| Formula | Space group | System | Theory | Result | experimental value |
|---|---|---|---|---|---|
| Fe3Mn | No. 194 | - | r²SCAN | lattice constant a 5.303 Å; lattice constant c 4.283 Å; density 7.084 g/cm³; mean distance to the nearest neighbour 2.542 Å | - |
| BaCuO2 | Cmmm | - | r²SCAN | lattice constant a 5.608 Å; lattice constant b 5.611 Å; lattice constant c 3.831 Å; density 6.416 g/cm³; mean distance to the nearest neighbour 2.177 Å; mean distance from Cu to its 4 nearest neighbours 1.983 Å | - |
| γ′-GaSe | No. 166 | - | HSE06+D3 | lattice constant a 3.771 Å; lattice constant c 24.49 Å; density 4.913 g/cm³; mean distance to the nearest neighbour 2.451 Å; shortest distance from Ga to its first shell of neighbours 2.442 Å; longest distance from Ga to its first shell of neighbours 2.460 Å | GaSe (hexagonal): density 5.03 g/cm³ (300 K) |
| Ta2AgAl5 | P4/mmm | - | r²SCAN | lattice constant a 3.890 Å; lattice constant c 8.592 Å; density 7.723 g/cm³; mean distance to the nearest neighbour 2.751 Å | - |
| CaMg2Sb2 | P-3m1 | - | GGA-PBEsol | lattice constant a 4.643 Å; lattice constant c 7.464 Å; density 3.959 g/cm³; mean distance to the nearest neighbour 2.920 Å; shortest distance from Sb to its first shell of neighbours 2.843 Å; longest distance from Sb to its first shell of neighbours 3.230 Å | a = 4.649, c = 7.561 Å (polycrystal, powder X-ray diffraction), density 3.95 g/cm³ (Al2CaSi2 type, direct density measurement) |
| InSc3N4 | No. 65 | +3% biaxial strain in the (001) plane | r²SCAN | lattice constant a 6.596 Å; lattice constant b 9.406 Å; lattice constant c 3.182 Å; density 5.144 g/cm³; mean distance to the nearest neighbour 2.283 Å; shortest distance from N to its first shell of neighbours 2.259 Å | - |
| Sn2CdPbTe4 | No. 10 | - | r²SCAN | lattice constant a 7.732 Å; lattice constant b 4.496 Å; lattice constant c 7.787 Å; density 6.948 g/cm³; mean distance to the nearest neighbour 3.142 Å; β of the conventional cell 109.5 ° | - |
| L12 Ni3Sn | Pm-3m | - | r²SCAN | lattice constant a 3.688 Å; density 9.757 g/cm³; mean distance to the nearest neighbour 2.608 Å; shortest distance from Sn to another atom 2.608 Å | a = 3.734 Å (single crystal, single-crystal X-ray diffraction) |
| MgYIr2Ga2 | P-3m1 | - | r²SCAN | lattice constant a 4.316 Å; lattice constant c 6.548 Å; density 10.02 g/cm³; mean distance to the nearest neighbour 2.646 Å; shortest distance from Ir to its first shell of neighbours 2.506 Å; longest distance from Ir to its first shell of neighbours 2.752 Å | - |
| Al4ZnAs4S | No. 160 | - | r²SCAN | lattice constant a 3.987 Å; lattice constant c 48.57 Å; density 3.763 g/cm³; mean distance to the nearest neighbour 2.402 Å; shortest distance from Al to its first shell of neighbours 2.284 Å; longest distance from Al to its first shell of neighbours 2.471 Å | - |
| AlGaS2Se | No. 8 | - | r²SCAN | lattice constant a 12.43 Å; lattice constant b 3.752 Å; lattice constant c 5.478 Å; density 3.442 g/cm³; mean distance to the nearest neighbour 2.263 Å; β of the conventional cell 115.1 ° | - |
| TaVGe4 | No. 12 | at 5 GPa | r²SCAN | lattice constant a 8.887 Å; lattice constant b 3.285 Å; lattice constant c 6.576 Å; density 9.726 g/cm³; mean distance to the nearest neighbour 2.657 Å; shortest distance from Ge to its first shell of neighbours 2.643 Å | - |
| SnCoLa2 | No. 160 | - | r²SCAN | lattice constant a 4.618 Å; lattice constant c 16.58 Å; density 7.407 g/cm³; mean distance to the nearest neighbour 2.894 Å; shortest distance from La to its first shell of neighbours 3.054 Å; longest distance from La to its first shell of neighbours 3.746 Å | - |
| AlBiSb2S6 | No. 160 | - | r2SCAN+D3(BJ) | lattice constant a 3.801 Å; lattice constant c 55.43 Å; density 4.827 g/cm³; mean distance to the nearest neighbour 2.623 Å | - |
| AlCoMnTa | No. 216 | at 4.5 GPa | r²SCAN | lattice constant a 5.863 Å; density 10.60 g/cm³; mean distance to the nearest neighbour 2.539 Å; shortest distance from Co to its first shell of neighbours 2.539 Å; longest distance from Co to its first shell of neighbours 2.539 Å; change in volume -1.874 % | - |
| MgGeN2 | R3m | - | r²SCAN | lattice constant a 3.197 Å; lattice constant c 16.17 Å; density 4.350 g/cm³; mean distance to the nearest neighbour 1.872 Å | MgGeN2 (Pna21): density 4.41 g/cm³ (X-ray density, X-ray powder diffraction) |